Calculated properties

Experimentally, Ag (Fm-3m) has a shear modulus of 30.3 GPa (fcc), a Young's modulus of 80 GPa (fcc), a C11 of 124 GPa (single crystal, 300 K), a C12 of 93.4 GPa (single crystal, 293 K) and a C44 of 46.1 GPa. At the GGA-PBE level, Ag shows a mean Fermi velocity of 13.88 10⁵ m/s, a shear modulus (Hill average) of 27.92 GPa, a Young's modulus (Hill average) of 76.11 GPa, an elastic constant C11 of 112.8 GPa, an elastic constant C12 of 82.70 GPa and an elastic constant C44 of 42.17 GPa.
At the PET-OMat-S+D3(BJ) (machine-learned potential) level, ordered InTe₀.₅Se₀.₅ (R3m) shows a lowest optical phonon at the zone centre (negative if imaginary) of 36.16 cm⁻¹.
At the GGA-PBEsol level, Pt2Co2SiGe3 (Pm) shows a calculated band gap of 0.0 eV.
At the GGA-PBE level, Nb₄CN₃ (Cmmm) shows a formation energy of -0.9 eV/atom.
According to GGA-PBE, niobium tungsten oxide (Nb₃WO₈) (Immm) (uniaxial strain ε = -1% along [010]) has a density of states within about 0.4 eV of the Fermi level of 0.459 states/eV per atom.
According to MS2, InGaSeTe (Cm) (-0.5% biaxial strain in the (100) plane) has a density of states within about 0.4 eV of the Fermi level of 0.397 states/eV per atom.
According to PBEsol+SOC, Ca₂Mg₂HfScGe₄ (Amm2) (+1.6% isotropic strain within the (001) plane) has a density of states within about 0.2 eV of the Fermi level of 0.362 states/eV per atom.
At the GGA-PBEsol level, lithium titanium oxide (LiTi₈O₁₃) (R-3) (external pressure of 2 GPa) shows a volume of 11 Å³/atom.